clinosafflorite (CoAs2), -1% [010] uniaxial strain by PET-OMat-S (machine-learned potential) → mean lattice thermal conductivity at 300 K 20.34 W/(m K), mean lattice thermal conductivity at 300 K with a single isotope of each element 20.34 W/(m K); vs experiment: unstrained CoAs2 (P21/c): thermal conductivity = 11.7 W/(m K) (polycrystal, 300 K, total thermal conductivity)
hexagonal NaAlSi (space group P63/mmc, No. 194) by DFT-r2SCAN → mean lattice thermal conductivity at 300 K 4.951 W/(m K), lattice thermal conductivity across the c axis at 300 K 6.742 W/(m K), mean lattice thermal conductivity at 300 K with a single isotope of each element 4.995 W/(m K)
2H-GaSb by PET-OMAD-S (machine-learned potential) → mean lattice thermal conductivity at 300 K 21.03 W/(m K), lattice thermal conductivity across the c axis at 300 K 20.97 W/(m K), lattice thermal conductivity along the c axis at 300 K 21.14 W/(m K), mean lattice thermal conductivity at 300 K with a single isotope of each element 21.43 W/(m K); vs experiment: GaSb (F-43m): thermal conductivity = 40 W/(m K) (300 K); GaSb (cubic, F-43m): thermal conductivity = 0.35 W/(cm K) (298 K); GaSb (zincblende, F-43m): thermal conductivity = 0.35 W/(cm K) (300 K)
tetragonal ordered Mg0.25Zn0.75O (space group P-4m2, No. 115) by PET-OMAD-S (machine-learned potential) → mean lattice thermal conductivity at 300 K 29.17 W/(m K), lattice thermal conductivity across the c axis at 300 K 32.08 W/(m K), lattice thermal conductivity along the c axis at 300 K 23.36 W/(m K), mean lattice thermal conductivity at 300 K with a single isotope of each element 31.23 W/(m K)
trigonal B3P2Sb (space group P3m1, No. 156), +0.5% (0001) biaxial strain by PET-OMat-S (machine-learned potential) → mean lattice thermal conductivity at 300 K 109.0 W/(m K), lattice thermal conductivity across the c axis at 300 K 134.6 W/(m K), lattice thermal conductivity along the c axis at 300 K 57.91 W/(m K), mean lattice thermal conductivity at 300 K with a single isotope of each element 122.2 W/(m K)
orthorhombic Hf2N2S (space group Immm, No. 71) by PET-MAD-S 1.6 (machine-learned potential) → mean lattice thermal conductivity at 300 K 16.33 W/(m K), mean lattice thermal conductivity at 300 K with a single isotope of each element 16.50 W/(m K)
zinc-blende BeS by DFT-PBEsol → mean lattice thermal conductivity at 300 K 184.9 W/(m K), mean lattice thermal conductivity at 300 K with a single isotope of each element 204.7 W/(m K)
cubic BAs (space group F-43m, No. 216) by DFT-r2SCAN → mean lattice thermal conductivity at 300 K 1452 W/(m K), mean lattice thermal conductivity at 300 K with a single isotope of each element 1717 W/(m K); vs experiment: thermal conductivity = 1260 W/(m K) (zincblende, single crystal, 298 K, isotopically pure 10B, highest of many spots, time-domain thermoreflectance)
GaN, +1.2% [1-100] uniaxial strain by PET-MAD-S 1.6 (machine-learned potential) → mean lattice thermal conductivity at 300 K 206.4 W/(m K), lattice thermal conductivity across the c axis at 300 K 207.6 W/(m K), lattice thermal conductivity along the c axis at 300 K 204.0 W/(m K), mean lattice thermal conductivity at 300 K with a single isotope of each element 279.6 W/(m K); vs experiment: GaN (P63mc): thermal conductivity = 2 W/(cm K) (single crystal, 1e+18 carriers per cm³, in the basal plane, 298 K, n-type, laser flash); unstrained GaN (P63mc): thermal conductivity = 210 W/(m K) (300 K), thermal conductivity = 200 W/(m K) (along c)
tetragonal AgTl3As2Se2 (space group P-4m2, No. 115) by DFT-r2SCAN (remark: doubtful: two programs disagree under PBEsol) → mean lattice thermal conductivity at 300 K 2.005 W/(m K), lattice thermal conductivity across the c axis at 300 K 2.222 W/(m K), lattice thermal conductivity along the c axis at 300 K 1.570 W/(m K), mean lattice thermal conductivity at 300 K with a single isotope of each element 2.009 W/(m K)
orthorhombic ordered Sn0.125Si0.875 (space group Pmm2, No. 25) by DFT-r2SCAN (remark: doubtful: two programs disagree under PBEsol) → mean lattice thermal conductivity at 300 K 45.63 W/(m K), mean lattice thermal conductivity at 300 K with a single isotope of each element 49.62 W/(m K)
CaO by DFT-PBEsol → mean lattice thermal conductivity at 300 K 25.86 W/(m K), mean lattice thermal conductivity at 300 K with a single isotope of each element 26.92 W/(m K); vs experiment: thermal conductivity = 30 W/(m K) (300 K)